Calculated properties

Formula & Space group & lab value & Functional & Remark & Result \\
\hline
scheelite strontium tungstate & I41/a & - & RPBE & the highest of several in any direction & zone-centre longitudinal optic mode frequency 860 cm-1 \\
LiGaS2 & Pna21 & - & MS2 & - & formation energy from the elements -1.12 eV/atom \\
ZnCs2Ge3Se8 & P212121 & a = 7.576, b = 12.619, c = 17.654 Å (293 K, diffraction, on the paper's own axes) & vdW-DF3-opt2 & - & cell length a 7.573 angstrom; cell parameter along the b axis 12.305 angstrom; lattice parameter c 17.770 angstrom \\
orthorhombic FeLuO3 & - & saturation moment per atom 0.0108 μB (orthoferrite, in a saturating field, weak ferromagnetic moment of canted antiferromagnet) & r2SCAN+D3 & in its own antiferromagnetic order & net magnetic moment μ 0.00 μB per atom \\